Simulation summary

Task: estimate the rVV10 result for SnGeO3 [R-3] (remark: without LO-TO splitting).
Answer: top optical phonon 658 cm-1

Q: What does MACE-MPA-0 (machine-learned potential) give for NiAs-type IrSn [P63/mmc] ((11-20) biaxial strain, ε = +1%) (remark: without LO-TO splitting)?
A: The top optical phonon is 157 cm-1.

Task: estimate the r2SCAN+D3(BJ)-ATM result for PtN2 [Pa-3] (+2.4% biaxial strain in the (001) plane) (remark: without LO-TO splitting).
Answer: top optical phonon 874 cm-1
Measurements on unstrained PtN2 (Pa-3) find a highest zone-centre phonon of 891 cm⁻¹ (Raman).

Q: What does r2SCAN give for Ta2GaC MAX phase [P63/mmc] (ε_biax = +2.4% in the (0001) plane, all other strains zero) (remark: without LO-TO splitting)?
A: The top optical phonon is 631 cm-1.

Task: estimate the HSE06 result for ScIn3AlN5 [R3m] (+3% uniaxial strain along [1-100]) (remark: without LO-TO splitting).
Answer: top optical phonon 749 cm-1

Q: What does r2SCAN give for Ga4NP2As [Cm] ((001) biaxial strain, ε = +2.4%) (remark: without LO-TO splitting)?
A: The top optical phonon is 547 cm-1.

Task: estimate the HSE06 result for La2RhZnC [P4/mmm] (remark: without LO-TO splitting).
Answer: top optical phonon 680 cm-1

Q: What does r2SCAN+D3(BJ)-ATM give for InAlWO6 [P-31c] (ε_biax = +3% in the (0001) plane, all other strains zero) (remark: without LO-TO splitting)?
A: The top optical phonon is 787 cm-1.

Task: estimate the PBEsol result for Mg2HgZn2Te5 [I-4m2] (P = 1.5 GPa) (remark: without LO-TO splitting).
Answer: top optical phonon 303 cm-1

Task: estimate the PET-OMat-S (machine-learned potential) result for ZrTa2C [Cmmm] (-1% biaxial strain in the (001) plane) (remark: without LO-TO splitting).
Answer: top optical phonon 702 cm-1

Task: estimate the r2SCAN result for MoPt6Zn [P4/mmm] (remark: without LO-TO splitting).
Answer: top optical phonon 208 cm-1

Q: What does BEEF-vdW give for ScNi4Ga [Cmmm] (remark: without LO-TO splitting)?
A: The top optical phonon is 348 cm-1.

Q: What does PBEsol give for TiCoAgCu [P4mm] (remark: without LO-TO splitting)?
A: The top optical phonon is 270 cm-1.

Q: What does MACE-MPA-0 (machine-learned potential) give for Co2C [Pnnm] (+2.4% uniaxial strain along [100], other dimensions held) (remark: without LO-TO splitting)?
A: The top optical phonon is 494 cm-1.

Task: estimate the CHGNet 0.3.0 (machine-learned potential) result for V2Ni2PtPd [Pmm2] (-1.5% biaxial strain in the (100) plane, other dimensions held) (remark: without LO-TO splitting).
Answer: top optical phonon 239 cm-1

Task: estimate the PBEsol result for In2Ga2As3Sb [P3m1] (-1% biaxial strain in the (0001) plane) (remark: without LO-TO splitting).
Answer: top optical phonon 246 cm-1

Task: estimate the PBEsol result for CsVCl6 [R-3] (remark: without LO-TO splitting).
Answer: top optical phonon 342 cm-1

Task: estimate the HSE06 result for ZrN [P-62m] (remark: without LO-TO splitting).
Answer: top optical phonon 711 cm-1

Task: estimate the r2SCAN result for Ca2LaNbO6 [R-3] (remark: without LO-TO splitting).
Answer: top optical phonon 743 cm-1

Task: estimate the PET-OMat-S (machine-learned potential) result for ZnCdSn2Sb4 [I-4] (remark: without LO-TO splitting).
Answer: top optical phonon 175 cm-1

Task: estimate the PBEsol result for NiAgCu3 [Imm2] (remark: without LO-TO splitting).
Answer: top optical phonon 258 cm-1

Task: estimate the rVV10 result for YPSe4 [P-1] (at 0.5 GPa) (remark: without LO-TO splitting).
Answer: top optical phonon 431 cm-1

Task: estimate the PBEsol result for Na3HF2 [Immm] (uniaxially strained by +1.6% along [001], zero transverse strain) (remark: without LO-TO splitting).
Answer: top optical phonon 794 cm-1

Task: estimate the HSEsol result for RbCrF6 [R-3] (remark: without LO-TO splitting).
Answer: top optical phonon 697 cm-1

Q: What does vdW-DF2 give for ordered Sr0.25Ca0.75S [P4/mmm] ([110] axis strained uniaxially by +0.75%) (remark: without LO-TO splitting)?
A: The top optical phonon is 279 cm-1.

Task: estimate the PBEsol result for RbLiCdO2 [P3m1] (remark: without LO-TO splitting).
Answer: top optical phonon 496 cm-1

Task: estimate the PBEsol result for Mg2AuN [R3m] (remark: without LO-TO splitting).
Answer: top optical phonon 510 cm-1

Task: estimate the r2SCAN result for CdCu4 [I4/m] (remark: without LO-TO splitting).
Answer: top optical phonon 203 cm-1

Q: What does r2SCAN give for RaInO6I [P312] (remark: without LO-TO splitting)?
A: The top optical phonon is 691 cm-1.

Q: What does r2SCAN+D3(BJ)-ATM give for RbKAuBi [Ama2] (remark: without LO-TO splitting)?
A: The top optical phonon is 152 cm-1.

Q: What does r2SCAN+D3(BJ) give for SO3 [P21/c] (remark: without LO-TO splitting)?
A: The top optical phonon is 1527 cm-1.

Task: estimate the HSE06 result for ZnMg2 [I4/mcm] (remark: without LO-TO splitting).
Answer: top optical phonon 244 cm-1